First-principles data

Crystal & Symmetry & System & experimental value & Method & Work function [eV] \\
\hline
rutile MoO$_{2}$(100) surface & P4$_{2}$/mnm & film thickness 4.7 Å & MoO2 (monoclinic distorted rutile, P21/c): work function = 5.15 eV (VLEED) & PBE & 4.41 \\